Calculated properties

tetragonal NiMnBaAs2 (I-4m2), uud spin arrangement
functional: DFT-r2SCAN
electronic DOS in a window of about ±0.4 eV centered on the Fermi energy: 0.509 states/eV per atom
spin polarization around the Fermi energy: 21.93 %
largest on-site spin moment: 3.585 μB

SmSc2O4Cl (P4/mmm)
functional: DFT-PBEsol
volume: 15.0 Å3/atom

tetragonal NiRu2W3 (P4/mmm)
functional: DFT-r2SCAN
volume: 14.2 Å3/atom

Co8Pt (I4/mmm), +1% uniaxial strain along [110], other dimensions held
functional: DFT-r2SCAN
electronic DOS in a window of about ±0.2 eV centered on the Fermi energy: 0.782 states/eV per atom
spin polarization around the Fermi energy: -67.20 %
largest on-site spin moment: 1.901 μB

Au2CuIn (I-4m2)
functional: DFT-HSE06
calculated band gap: 0.00 eV

Bi2GeO5 (Cmc21), +1% biaxial strain in the (100) plane
functional: DFT-r2SCAN
volume: 14.8 Å3/atom
expt.: unstrained Bi2GeO5 (Cmc21): volume 14.46 Å³/atom (diffraction)

hexagonal Ti3Ta4 (P6/mmm)
functional: RPA@r2SCAN
ΔH_f: 0.18 eV per atom

NbSi2C3 (P3m1)
functional: SevenNet-0 (machine-learned potential)
elastic stiffness coefficient c44: 45.68 GPa
VRH Poisson's ratio: 0.341
longitudinal wave speed c_L in a polycrystal: 8.350 km s⁻¹
transverse wave speed c_T in a polycrystalline solid: 4.107 km s⁻¹
Debye temperature (elastic): 604.5 K

triclinic C13H12Cl2N2OZn (P-1), 2 GPa
functional: revPBE0
calculated direct band gap: 3.746 eV

monoclinic ZnCd4Se3STe (C2), C2-ordered, unlike-pair fraction 50%
functional: DFT-PBEsol
remark: doubtful: it relaxed to a cell whose proportions differ from the given one's by over 8%
ΔH_f: -0.53 eV per atom

trigonal Co2MnHf3 (P-3m1)
functional: DFT-PBEsol
density: 12.91 g/cc
average distance from each atom to its closest neighbor: 2.687 angstrom
a-axis length: 4.413 angstrom
unit cell dimension c: 10.80 angstrom
average nearest-neighbor distance at the 8-coordinate Mn site: 2.697 angstrom

rhombohedral SnCN2 (R-3m), using the ZnCN2 cell parameters
functional: WC
electronic DOS in a window of about ±0.2 eV centered on the Fermi energy: 0.158 states/eV per atom
average band velocity magnitude at E_F: 7.145 10⁵ m/s

tetragonal MnTiSb (P4/nmm)
functional: MACE-MPA-0 (machine-learned potential)
ΔH_f: -0.34 eV per atom

Cd4HgS5 (R-3m), on the lattice of Pb4HgS5
functional: DFT-HSE06
calculated direct band gap: 0.616 eV

Sc6CuTeSe (P-6)
functional: DFT-PBEsol
volume: 20.2 Å3/atom

tetragonal GaIn7Sb8 (P-4m2), +1.6% [110] uniaxial strain, lateral dimensions fixed
functional: DFT-r2SCAN
average distance from each atom to its closest neighbor: 2.826 angstrom
smallest first-neighbour distance of gallium: 2.734 angstrom
maximum first-shell bond length around gallium: 2.734 angstrom

orthorhombic SnGa2MgN4 (Pmm2), uniaxial strain ε = -1.2% along [010]
functional: DFT-PBEsol
strain energy E_s: 1.197 meV per atom
σ (uniaxial, tension positive): -2.487 GPa

triclinic Si3Ge5O16 (P1), 1.5 GPa
functional: DFT-HSE06
m_e*: 0.45 m₀

tetragonal Hf4Ba5O13 (I4/mmm), uniaxial strain ε = -2% along [001]
functional: DFT-HSE06
calculated band gap: 5.06 eV

ZrO2 (P3121), on the lattice of TiO2
functional: WC
hole effective mass m_h* harmonically averaged over directions: 2.468 m₀

hexagonal Co6NiGe (P-6m2), (0001)-plane biaxial strain: +1.5%, cell clamped out of plane
functional: SevenNet-l3i5 (machine-learned potential)
strain energy E_s: 6.524 meV per atom
mean in-plane stress (negative in compression): 6.095 GPa

rhombohedral BiTaNa2O6 (R3)
functional: sX-LDA
calculated band gap: 2.37 eV

cubic ScN, (110)-plane biaxial strain: +1.5%, cell clamped out of plane
functional: DFT (LDA)
electronic DOS in a window of about ±0.2 eV centered on the Fermi energy: 0.031 states/eV per atom
strain energy E_s: 8.321 meV per atom
mean in-plane stress (negative in compression): 8.053 GPa

trigonal NiIrPt (P3m1)
functional: r2SCAN+rVV10
total magnetic moment per atom: 0.58 Bohr magnetons per atom

trigonal Hg2PbSeTe2 (P3m1)
functional: DFT-HSE06
calculated band gap: 0.42 eV

orthorhombic CdPb3Se4 (Amm2), 2 GPa
functional: r2SCAN+rVV10
median photon energy of the optical transitions: 3.066 eV

BaSrNiSbO6 (F-43m)
functional: DFT-r2SCAN
ΔH_f: -2.14 eV per atom

rhombohedral ZnCu2CdSc4 (R-3m), (0001) biaxial strain, ε = +1.5%
functional: DFT-PBEsol
volume: 18.5 Å3/atom

cubic Pd4AuLu (F-43m)
functional: DFT-r2SCAN
electronic DOS in a window of about ±0.2 eV centered on the Fermi energy: 0.565 states/eV per atom
G_H: 58.03 GPa
aggregate Young's modulus Y (VRH): 154.8 GPa
elastic stiffness coefficient c11: 220.1 GPa
elastic stiffness coefficient c12: 122.1 GPa
elastic stiffness coefficient c44: 64.97 GPa

hexagonal Ga2Sr (P6/mmm)
functional: DFT-r2SCAN
volume: 25.7 Å3/atom

Y2Ga4ScAlN8 (Amm2), -3% uniaxial strain along [001], other dimensions held
functional: HLE16
strong-absorption onset (α = 10 μm⁻¹): 4.095 eV
reflectivity R(λ = 589 nm): 17.78 %
589 nm refractive index: 2.458
imaginary part of the refractive index at 589 nm: 0.000
193 nm refractive index: 2.522
imaginary part of the refractive index at 193 nm: 1.745

orthorhombic AuPdCa (Imma), using the CaPdCu cell parameters
functional: HISS
electronic DOS in a window of about ±0.2 eV centered on the Fermi energy: 0.211 states/eV per atom